Calculated properties

InAgAu$_{2}$ (space group Pmm2) / WC / density of states within about 0.2 eV of the Fermi level: 0.263 states/eV per atom / mean Fermi velocity: 11.54 10⁵ m/s
NiCoMo$_{2}$ (space group Pmmm), in the Fe$_{2}$CoNi lattice / DFT (PBEsol) / density of states within about 0.2 eV of the Fermi level: 0.616 states/eV per atom
Si$_{2}$C$_{3}$ (space group R3m), at a pressure of 6 GPa / DFT (PBEsol) / density of states within about 0.2 eV of the Fermi level: 0.063 states/eV per atom
ZrZnH$_{6}$ (space group R$\bar{3}$m) / DFT (PBEsol) (remark: doubtful) / density of states within about 0.2 eV of the Fermi level: 0.084 states/eV per atom
Zr$_{2}$Hf$_{2}$C$_{3}$N (space group R$\bar{3}$m), (0001) biaxial strain, ε = +1.2% / DFT (LDA) / density of states within about 0.2 eV of the Fermi level: 0.164 states/eV per atom
Sn$_{2}$Zn$_{3}$Ag$_{3}$ (space group Pmm2), in the Ag$_{3}$Cd$_{3}$Sn$_{2}$ lattice / DFT (PBEsol) / density of states within about 0.2 eV of the Fermi level: 0.346 states/eV per atom
FeCo2Ni (space group P4mm) / DFT (LDA) / density of states within about 0.2 eV of the Fermi level: 0.941 states/eV per atom / mean Fermi velocity: 3.092 10⁵ m/s / spin polarisation near the Fermi level: -50.40 % / largest spin moment on one atom: 2.501 μB
Fe$_{2}$Ca$_{2}$OS$_{2}$F$_{2}$ (space group I4/mmm) / DFT (PBEsol) / density of states within about 0.2 eV of the Fermi level: 0.506 states/eV per atom / spin polarisation near the Fermi level: -33.89 % / largest spin moment on one atom: 2.733 μB
FeRuCTe (space group Pmn2$_{1}$) / DFT (PBE) (remark: not the ground state) / density of states within about 0.2 eV of the Fermi level: 0.907 states/eV per atom / spin polarisation near the Fermi level: -37.78 % / largest spin moment on one atom: 1.407 μB
rock-salt zirconium mononitride (space group Fm$\bar{3}$m), (110) biaxial strain, ε = +4.5% / DFT (r2SCAN) / density of states within about 0.2 eV of the Fermi level: 0.330 states/eV per atom / mean Fermi velocity: 10.01 10⁵ m/s / energy relative to the unstrained cell: 70.36 meV/atom / mean in-plane stress, positive in tension: 19.68 GPa
T′-phase neodymium cuprate / DFT (PBE) / density of states within about 0.2 eV of the Fermi level: 1.416 states/eV per atom / spin polarisation near the Fermi level: 94.19 % / largest spin moment on one atom: 2.740 μB [measured: ordered moment = 1.3 μB (for Nd, roughly, at 0.4 K, by neutron scattering, on a single crystal)]
ordered CoGe$_{0.4}$Si$_{0.6}$ (space group P4/mmm), (001) biaxial strain, ε = +1% / DFT (LDA) / density of states within about 0.2 eV of the Fermi level: 0.873 states/eV per atom / spin polarisation near the Fermi level: -21.87 % / largest spin moment on one atom: 0.494 μB
Ni$_{2}$PdPtFe$_{2}$ (space group P2/m), strained +2.25% in shear between [001] and [010] / LAK / density of states within about 0.2 eV of the Fermi level: 0.685 states/eV per atom / spin polarisation near the Fermi level: -57.37 % / largest spin moment on one atom: 3.221 μB
Mo3TiN4 (space group R-3m) / DFT (PBEsol) / density of states within about 0.2 eV of the Fermi level: 0.550 states/eV per atom
TiZrHfN$_{3}$ (space group P3m1), [0001] axis strained uniaxially by -1% / LAK / density of states within about 0.2 eV of the Fermi level: 0.340 states/eV per atom
cubic VSrO$_{3}$ (space group Pm$\bar{3}$m), (111) biaxial strain, ε = +1% / DFT (r2SCAN) (remark: doubtful: the average over energy may be far from the value at the Fermi level itself, and can even change the other way) / density of states within about 0.2 eV of the Fermi level: 0.283 states/eV per atom / spin polarisation near the Fermi level: 91.50 %
Nb$_{2}$CSi (space group Pmmn), at a pressure of 12 GPa / DFT (PBE) / density of states within about 0.2 eV of the Fermi level: 0.573 states/eV per atom
CuPt (space group P4mm), [100] axis strained uniaxially by -1.5% / DFT (PBEsol) / density of states within about 0.2 eV of the Fermi level: 0.761 states/eV per atom
Pb2ZrNbO6 (space group P4mm), +1.2% biaxial strain in the (001) plane / DFT (r2SCAN) / density of states within about 0.2 eV of the Fermi level: 0.260 states/eV per atom / energy relative to the unstrained cell: 2.703 meV/atom / mean in-plane stress, positive in tension: 2.676 GPa
VHf3N4 (space group R-3m), at 1.5 GPa / DFT (PBEsol) / density of states within about 0.2 eV of the Fermi level: 0.444 states/eV per atom
iron(II) selenide (space group P6$_{3}$/mmc) / DFT (PBEsol) / density of states within about 0.2 eV of the Fermi level: 1.039 states/eV per atom / mean Fermi velocity: 2.774 10⁵ m/s / spin polarisation near the Fermi level: -37.11 % / largest spin moment on one atom: 1.783 μB
Zr$_{5}$C$_{2}$N$_{3}$ (space group C2/m), [100] axis strained uniaxially by -0.75% / DFT (PBE) / density of states within about 0.2 eV of the Fermi level: 0.278 states/eV per atom
FeCuI$_{4}$ (space group Cm), (001) biaxial strain, ε = -3% / rev-vdW-DF2 / density of states within about 0.2 eV of the Fermi level: 1.102 states/eV per atom / spin polarisation near the Fermi level: -31.17 % / largest spin moment on one atom: 3.327 μB / energy relative to the unstrained cell: 10.18 meV/atom / mean in-plane stress, positive in tension: -1.785 GPa
Ge7C (space group Cm) / GFN1-xTB (tight binding) / density of states within about 0.2 eV of the Fermi level: 0.073 states/eV per atom
Li2AgBi (space group F-43m) / WC (remark: doubtful) / density of states within about 0.2 eV of the Fermi level: 0.071 states/eV per atom
IrMoSi (space group F$\bar{4}$3m) / optB88-vdW / density of states within about 0.2 eV of the Fermi level: 0.763 states/eV per atom / mean Fermi velocity: 3.651 10⁵ m/s
In3AlN2Sb2 (space group Cmm2), at 1 GPa / DFT (r2SCAN) / density of states within about 0.2 eV of the Fermi level: 0.243 states/eV per atom
ordered Ta$_{0.5}$Nb$_{0.5}$C (space group P$\bar{6}$m2) / DFT (PBE) / density of states within about 0.2 eV of the Fermi level: 0.830 states/eV per atom / mean Fermi velocity: 3.296 10⁵ m/s
rhombohedral antimony (space group R$\bar{3}$m), (0001) biaxial strain, ε = +1.2% / DFT (PBE) (remark: doubtful: the k-mesh, or the interpolation on it, may be too coarse) / density of states within about 0.2 eV of the Fermi level: 0.080 states/eV per atom
Ni2GeSi (space group P21/m), on the lattice of Pt2GeSi / DFT (r2SCAN) / density of states within about 0.2 eV of the Fermi level: 0.374 states/eV per atom
Hf$_{5}$C$_{4}$N (space group R$\bar{3}$m), (0001) biaxial strain, ε = +3.6% / DFT (r2SCAN) / density of states within about 0.2 eV of the Fermi level: 0.133 states/eV per atom / energy relative to the unstrained cell: 53.25 meV/atom / mean in-plane stress, positive in tension: 18.56 GPa
VMoN$_{2}$ (space group P4/mmm), at a pressure of 2.5 GPa / DFT (r2SCAN) / density of states within about 0.2 eV of the Fermi level: 0.739 states/eV per atom